Simulation summary

compound  symmetry  system  functional  computed bandgap energy [eV]  experiment
Al₃CHf₆N₂  #12  -  r2SCAN meta-GGA  0.00  -
AgGaPd  #187  -  HSE06 hybrid DFT  0.00  -
β′-MoO₃  -  +2% (001) biaxial strain  rev-vdW-DF2  1.23  unstrained MoO3 (orthorhombic layered, Pnma): band gap 3.0 eV
ordered In₀.₅Al₀.₅N  #26  -0.8% (010) biaxial strain  r2SCAN meta-GGA  1.83  In0.5Al0.5N (alloy, wurtzite, P63mc): optical gap 2.56 eV (film, sputtered on sapphire, degenerate n-type 10^20-10^21 cm-3, Burstein-Moss shifted)
FeGa₂Ni₅  #139  -  r2SCAN meta-GGA  0.00  -
Al₃AsP₂  #156  +2.25% (0001) biaxial strain  r2SCAN meta-GGA  1.74  -
AuPtTiZn  #119  -  DFT-LDA  0.00  -
MoZn₄Zr  #216  +1% biaxial (111) strain at constant perpendicular cell length  DFT-LDA  0.00  -